First-principles data

[revPBE+D3(BJ)] Ba2AgSb in Fm-3m, +2.25% [110]/[001] shear strain (remark: without LO-TO splitting): highest-frequency Γ mode without LO–TO splitting = 110 cm-1
[GFN1-xTB (tight binding)] Ga3AlAs4 in P3m1, +1.5% uniaxial strain along [0001] (remark: without LO-TO splitting): highest-frequency Γ mode without LO–TO splitting = 319 cm-1
[MACE-MPA-0 (machine-learned potential)] ScGaN2 in R3m, keeping the InGaN2 lattice (remark: without LO-TO splitting): highest-frequency Γ mode without LO–TO splitting = 535 cm-1
[r²SCAN] B2 LiMg, P = 6 GPa (remark: without LO-TO splitting): highest-frequency Γ mode without LO–TO splitting = 398 cm-1
[PBE] IrSi in Pm-3m (remark: without LO-TO splitting): highest-frequency Γ mode without LO–TO splitting = 177 cm-1
[SevenNet-l3i5 (machine-learned potential)] TiSiC2 in R3m (remark: without LO-TO splitting): highest-frequency Γ mode without LO–TO splitting = 733 cm-1
[r2SCAN+D3(BJ)] AlPS4 (aluminium thiophosphate) in I222, +1.6% biaxial strain parallel to (001) (remark: without LO-TO splitting): highest-frequency Γ mode without LO–TO splitting = 584 cm-1
[CHGNet 0.3.0 (machine-learned potential)] K4ZrCO6 in Imm2 (remark: without LO-TO splitting): highest-frequency Γ mode without LO–TO splitting = 1367 cm-1
[PET-OMat-S (machine-learned potential)] V2STe2 in P-6m2 (remark: without LO-TO splitting): highest-frequency Γ mode without LO–TO splitting = 434 cm-1
[PBE] HfWCN in P4/mmm (remark: without LO-TO splitting): highest-frequency Γ mode without LO–TO splitting = 564 cm-1
[r²SCAN] Ag2HOI in Pnma (remark: without LO-TO splitting): highest-frequency Γ mode without LO–TO splitting = 3746 cm-1
[Stillinger-Weber (force field)] CdZnSSe in P3m1, +3.6% [0001] uniaxial strain (remark: without LO-TO splitting): highest-frequency Γ mode without LO–TO splitting = 420 cm-1
[MACE-MPA-0+D3(BJ) (machine-learned potential)] Y2InGaSe6 in P-6m2 (remark: without LO-TO splitting): highest-frequency Γ mode without LO–TO splitting = 228 cm-1
[PBEsol] HfTaN2 in P-6m2, +0.5% [0001] uniaxial strain (remark: without LO-TO splitting): highest-frequency Γ mode without LO–TO splitting = 656 cm-1
[PBEsol] Al6PAs2Sb3 in Pm (remark: without LO-TO splitting): highest-frequency Γ mode without LO–TO splitting = 393 cm-1
[rev-vdW-DF2] BN (boron nitride) in Fmm2, ε = -3% along [001], all other strain components zero (remark: without LO-TO splitting): highest-frequency Γ mode without LO–TO splitting = 1442 cm-1; vs measured: unstrained BN (hexagonal, AA' stacking, P63/mmc): highest zone-centre phonon = 1367 cm⁻¹ (infrared spectroscopy)
[PET-OMAD-S+D3(BJ) (machine-learned potential)] CaMg7Ge4 in P-43m (remark: without LO-TO splitting): highest-frequency Γ mode without LO–TO splitting = 312 cm-1
[PBEsol] AlB2-type YB2 in P6/mmm, +2.4% biaxial strain in the (0001) plane, other dimensions held (remark: without LO-TO splitting): highest-frequency Γ mode without LO–TO splitting = 574 cm-1
[r²SCAN] rocksalt yttrium monoselenide, +1.2% biaxial strain parallel to (001) (remark: without LO-TO splitting): highest-frequency Γ mode without LO–TO splitting = 211 cm-1
[PBEsol] B2 ruthenium monoaluminide in Pm-3m, +1.5% biaxial (111) strain at constant perpendicular cell length (remark: without LO-TO splitting): highest-frequency Γ mode without LO–TO splitting = 318 cm-1
[r²SCAN] cubic tungstia (remark: doubtful; without LO-TO splitting): highest-frequency Γ mode without LO–TO splitting = 582 cm-1
[PBEsol] BaSrTi2O6 (BST 50/50) in Amm2, -4.5% [001] uniaxial strain (remark: without LO-TO splitting): highest-frequency Γ mode without LO–TO splitting = 693 cm-1
[PBE] TaMo3C4 in Pm-3m (remark: without LO-TO splitting): highest-frequency Γ mode without LO–TO splitting = 587 cm-1
[WC] H2FeO2, freestanding sheet (remark: without LO-TO splitting): highest-frequency Γ mode without LO–TO splitting = 3687 cm-1
[PBE] cubic perovskite calcium metastannate (remark: without LO-TO splitting): highest-frequency Γ mode without LO–TO splitting = 707 cm-1
[PBE] YSc2GaN4 in I4/mmm (remark: without LO-TO splitting): highest-frequency Γ mode without LO–TO splitting = 507 cm-1
[PBE] HgZnTe2 in R3m, +1.2% biaxial strain parallel to (11-20) (remark: without LO-TO splitting): highest-frequency Γ mode without LO–TO splitting = 156 cm-1
[PET-OMat-S+D3(BJ) (machine-learned potential)] Ba2SnTiO6 in Fm-3m, -1% biaxial strain parallel to (001) (remark: without LO-TO splitting): highest-frequency Γ mode without LO–TO splitting = 750 cm-1
[PET-OMat-S (machine-learned potential)] LiZnPS4 (lithium zinc thiophosphate) in I-4, P = 1 GPa (remark: without LO-TO splitting): highest-frequency Γ mode without LO–TO splitting = 533 cm-1
[BLYP] hcp yttrium in P63/mmc, +1.5% [11-20] uniaxial strain (remark: without LO-TO splitting): highest-frequency Γ mode without LO–TO splitting = 138 cm-1
[CHGNet 0.3.0 (machine-learned potential)] SiGe in P-6m2, +0.8% biaxial strain in the (10-10) plane (remark: without LO-TO splitting): highest-frequency Γ mode without LO–TO splitting = 357 cm-1; vs measured: Si0.5Ge0.5 (diamond-type random alloy, Fd-3m): highest zone-centre phonon = 490 cm⁻¹ (film, 300 K, Raman scattering)
[PET-OMAD-S (machine-learned potential)] NbMoRu2 in P4/mmm (remark: without LO-TO splitting): highest-frequency Γ mode without LO–TO splitting = 212 cm-1